Formula  Symmetry  Case  Functional  Remark  Result  experiment
CdCu2HfO4  C2/m  (001) plane strained biaxially by +2%  MACE-MPA-0 (machine-learned potential)  -  atomic volume 15.0 Å³/atom  -
Mg3Zn2Se5  I4/mmm  -  GGA-PBEsol  -  crystal density 5.097 g/cm³; mean nearest-neighbour distance 2.674 Å; lattice parameter along the a axis 3.806 Å; cell parameter along the c axis 26.92 Å; mean distance between the selenium site and the 6 closest atoms 2.692 Å  -
C2FeN2Te2  C2/m  -  DFT-LDA  -  direction-averaged hole mass m_h (harmonic mean) 1.408 m0; Voigt–Reuss–Hill shear modulus 18.93 GPa; polycrystalline Young's modulus (Hill) 48.02 GPa; isotropic Poisson ratio (VRH) 0.268  -
Sr2MnO4  I4/mmm  +0.8% biaxial strain in the (001) plane  CHGNet 0.3.0 (machine-learned potential)  -  atomic volume 13.6 Å³/atom  unstrained Sr2MnO4 (I4/mmm): volume = 12.80 Å³/atom (diffraction)
AgCuNi4Sn2  R-3m  -  GGA-PBEsol  -  density of states within about 0.2 eV of the Fermi energy 0.522 states/eV per atom  -
L12 TaCo3  Pm-3m  +3% biaxial strain in the (111) plane  EAM (force field)  -  energy difference ΔE with respect to the unstrained lattice 25.72 meV/atom; ⟨σ_∥⟩ (tension positive) 10.52 GPa  -
CaCdHg6S8  P-42m  -  PBE0@PBE  -  calculated band gap 1.67 eV  -
GeHfO7Y2  Cm  -  r²SCAN  without LO-TO splitting  highest-frequency Γ mode without LO–TO splitting 902 cm^-1  -